Calculated properties

According to SevenNet-0 (machine-learned potential), LiTiPb2O6 (R3, no. 146) has a formation enthalpy of -1.75 eV/atom.

At the PET-OMAD-S (machine-learned potential) level, KPb3 (R-3m) shows a formation enthalpy of -0.12 eV/atom.

At the vdW-DF-C09 level, Mg6MnO8 (Fm-3m, no. 225) (+1% strain applied along the [001] axis) shows a largest atomic spin magnetic moment of 2.734 μB.

According to PBEsol+DMFT, PdPt2NiGe2 (P3m1) has a largest long-lived d-shell local moment in the paramagnetic state of 0.039 μB, a max. d-shell μ_inst of 0.965 μB and a quasiparticle mass enhancement of 1.114.

According to PBEsol, Ta3Ni4 (I4/mmm, no. 139) ((110)-plane biaxial strain: -1.6%) has a mean density of states in a window of roughly ±0.2 eV centred on EF of 0.512 states/eV per atom, an elastic strain energy of 10.02 meV per atom and an average of the two in-plane principal stresses (tension taken as positive) of -7.708 GPa.

In experiments on S (Pnnm), a = 4.725, b = 9.104, c = 14.532 Å (diffraction, on the paper's own axes). In experiments on unstrained S (cyclododecasulfur (S12), orthorhombic, Pnnm), the density is 2.04 g/cm³ (single crystal). At the r²SCAN+D3(BJ) level, cyclododecasulfur (S) ((001)-plane biaxial strain: -3%) shows an a of 4.489 Å, a b of 8.837 Å, a c of 14.82 Å, a mass density of 2.174 g cm⁻³, a mean distance to the closest neighbouring atom of 2.046 Å and a shortest S–neighbor distance in the first coordination shell of 2.044 Å.

According to r²SCAN, Sr2Au10AlGa (P-4m2) (-3% uniaxial strain along [001]) has a mean density of states in a window of roughly ±0.4 eV centred on EF of 0.311 states/eV per atom and a uniaxial stress σ (positive in tension) of -4.603 GPa.

According to HSE06, ReFeRhGe (F-43m, no. 216) has a computed Eg of 0.00 eV.

According to PBEsol, Zr3ZnIn2 (P4/mmm, no. 123) (remark: without LO-TO splitting) has a highest phonon wavenumber at q = 0 (without LO–TO splitting) of 197 cm^-1.

According to SCAN+rVV10, TaWSSe3 (P-3m1, no. 164) has a mean density of states in a window of roughly ±0.4 eV centred on EF of 0.317 states/eV per atom.

According to HSE06, SrIr2Si2 (I4/mmm, no. 139) (+3% strain along [100], no Poisson relaxation) has a mean density of states in a window of roughly ±0.2 eV centred on EF of 0.199 states/eV per atom.

At the PBEsol+DMFT level, IrMn (P4/mmm, no. 123) ((001)-plane biaxial strain: +1.5%) shows a largest long-lived d-shell local moment in the paramagnetic state of 2.250 μB and a max. d-shell μ_inst of 2.865 μB.

At the PBEsol level, Ru2Si (P63/mmc, no. 194) shows an atomic volume of 13.0 A^3/atom.

According to PBEsol, inverse spinel Mg2TiO4 (Imma) has an effective mass of electrons of 1.43 m_e.

At the r²SCAN+D3(BJ) level, SnTe2 (P63mc) (-1.5% uniaxial strain along [0001]) shows a mean density of states in a window of roughly ±0.2 eV centred on EF of 0.334 states/eV per atom, an elastic strain energy of 0.563 meV per atom and a uniaxial stress σ (positive in tension) of -0.298 GPa.

According to AM05, Mo2AlN (P63/mmc, no. 194) (remark: doubtful: it includes the strain energy of another functional's geometry) has a formation enthalpy of -0.28 eV/atom.

According to r²SCAN-L, AgAuS2 (C2/m, no. 12) has a mean density of states in a window of roughly ±0.2 eV centred on EF of 0.104 states/eV per atom.

At the rev-vdW-DF2 level, Zr2PtS6 (P-3m1, no. 164) shows an elastic modulus C33 of 38.71 GPa, an elastic modulus C44 of 14.92 GPa, a VRH Poisson's ratio of 0.214 and a harmonic average of the effective mass of holes over crystal directions of 0.966 m_e.

According to rev-vdW-DF2, GeSbTe3 (R3m, no. 160) ((0001)-plane biaxial strain: +4.5%) has an atomic volume of 30.3 A^3/atom.

At the SCAN level, NbMoO5 (P4/n, no. 85) (at the lattice parameters of VMoO5) shows a mean density of states in a window of roughly ±0.4 eV centred on EF of 0.353 states/eV per atom.

According to TPSS, HfTa3Cr4 (P4/mmm, no. 123) has a mean density of states in a window of roughly ±0.2 eV centred on EF of 1.353 states/eV per atom.

At the PET-OMAD-S (machine-learned potential) level, Ti2NbCo8Al (Fmmm, no. 69) ((001)-plane biaxial strain: +1%) shows an elastic strain energy of 2.246 meV per atom and an average of the two in-plane principal stresses (tension taken as positive) of 3.089 GPa.

At the DD-r²SCANH level, CsAlAsH (P3m1, no. 156) ((0001)-plane biaxial strain: +2.4%) shows a computed Eg of 2.85 eV.

At the PBEsol level, Sr2NiReO6 (Fm-3m, no. 225) shows a net spin moment of 0.26 μB/atom.

According to SCAN, NiGaO3 (P63/mmc, no. 194) (at the lattice parameters of MnGaO3) has a mean density of states in a window of roughly ±0.2 eV centred on EF of 0.268 states/eV per atom, a spin polarisation in the vicinity of the Fermi level of 100 % and a largest atomic spin magnetic moment of 1.153 μB.

According to r²SCAN, BaCa3Rh6Cu2 (R3m, no. 160) (-1.2% strain applied along the [0001] axis) has an a of 5.419 Å, a c of 25.22 Å, a mass density of 7.783 g cm⁻³, a mean distance to the closest neighbouring atom of 2.744 Å, a shortest Rh–neighbor distance in the first coordination shell of 2.578 Å and a longest Rh–neighbour distance in the first coordination sphere of 3.165 Å.

According to HSE06, La3B2C2N2 (C2/m, no. 12) ((100)-plane biaxial strain: +1%) has a mean density of states in a window of roughly ±0.2 eV centred on EF of 0.178 states/eV per atom.

At the revTPSS level, A15 Ti3Sb ((001)-plane biaxial strain: -2.4%) shows a mean density of states in a window of roughly ±0.2 eV centred on EF of 1.620 states/eV per atom.

At the HSE06 level, RbKGe2H6 (Pm, no. 6) shows an atomic volume of 18.4 A^3/atom.

When unstrained VPO5 (Pnma) is measured, the volume is 11.87 Å³/atom (diffraction). According to PBEsol, VPO5 (P42/mbc, no. 135) (+1% strain applied along the [001] axis) has an atomic volume of 13.1 A^3/atom.

At the PET-MAD-S 1.6 (machine-learned potential) level, Ge6Si3C (R3m) (+1.2% biaxial strain in the (0001) plane) shows an elastic strain energy of 3.309 meV per atom and an average of the two in-plane principal stresses (tension taken as positive) of 2.146 GPa.

At the MACE-MPA-0 (machine-learned potential) level, CoPtSi2 (P21, no. 4) shows a formation enthalpy of -0.47 eV/atom.